Calculated properties

According to r2SCAN+D3(BJ), ordered Al0.875Ga0.125Te0.375Se0.375S0.25 in #6 has a volume of 26.3 Å³/atom.
At the DFT (PBEsol) level, NiAgCu2 in P4mm shows a volume of 12.4 Å³/atom.
At the MACE-MPA-0+D3(BJ) (machine-learned potential) level, t-BaSnF4 shows a volume of 17.7 Å³/atom.
At the DFT (PBEsol) level, alpha-quartz SiO2 in #154 shows a volume of 12.9 Å³/atom. In experiments on it, the volume is 12.58 Å³/atom (diffraction).
At the DFT (PBE) level, alpha-cristobalite GeO2 shows a volume of 15.8 Å³/atom. Measurements on GeO2 (P42/mnm) find a volume of 9.26 Å³/atom (diffraction).
According to PET-OMat-S (machine-learned potential), ordered Mg0.5Cd0.5Se in #122 has a volume of 28.4 Å³/atom.
At the DFT-LDA level, ordered MgGe0.5Si0.5N2 in #7 shows a volume of 11.1 Å³/atom.
According to DFT-LDA, CaSnO3 in Pnma has a volume of 12.0 Å³/atom. When it is measured, the volume is 12.42 Å³/atom (diffraction).